| crystal | space group | case | experimental value | method | remark | static εr |
|---|---|---|---|---|---|---|
| hexagonal zinc monosulfide | - | (0001) biaxial strain, ε = -2.4% | unstrained ZnS (phase not stated): static permittivity = 8.7 | PBEsol | - | 8.5 |
| vacancy-ordered double perovskite caesium hexachlorogermanate | Fm-3m | - | - | PBE | - | 6.3 |
| AlGaBN3 | P3m1 | - | - | r2SCAN | - | 11.6 |
| HgSrPBr | Pmm2 | -1% axial strain in the [010] direction | - | PBE+D3(BJ) | doubtful | 13.0 |
| germanium(IV) oxide | P4_2/mnm | lattice fixed to that of TiO2 | unstrained GeO2 (P42/mnm): static permittivity = 14.5 (single crystal, in the basal plane, infrared reflectance) | PBEsol | doubtful | 21.9 |
| γ-magnesium dihydride | - | relaxed from Pca21 | - | PBEsol | - | 11.7 |
| fluorite calcium difluoride | - | shear strain of +4.5% between the [001] and [110] directions | unstrained CaF2 (cubic, Fm-3m): static permittivity = 6.81 (single crystal, 300 K) | revPBE | - | 10.0 |
| lanthanum copper oxysulfide | P4/nmm | - | - | PBE | - | 24.7 |
| ordered Sn0.25Si0.75C | P-43m | +1.6% axial strain in the [111] direction | - | LDA | - | 11.6 |
| fluorite-type SrCl2 | Fm-3m | +1% biaxial strain in the (001) plane | unstrained SrCl2 (Fm-3m): static permittivity = 9.19 (298 K) | PBEsol | - | 8.1 |
| TiO2 | I-42d | on the lattice of SnO2 | unstrained TiO2 (phase not stated): static permittivity = 100 (typical value) | PBEsol | - | 6.9 |
| hexagonal cadmium monosulfide | - | (11-20) biaxial strain, ε = -1.2% | unstrained CdS (P63mc): static permittivity = 9.02 (300 K, for shear acoustic mode) | PBEsol | doubtful | 9.5 |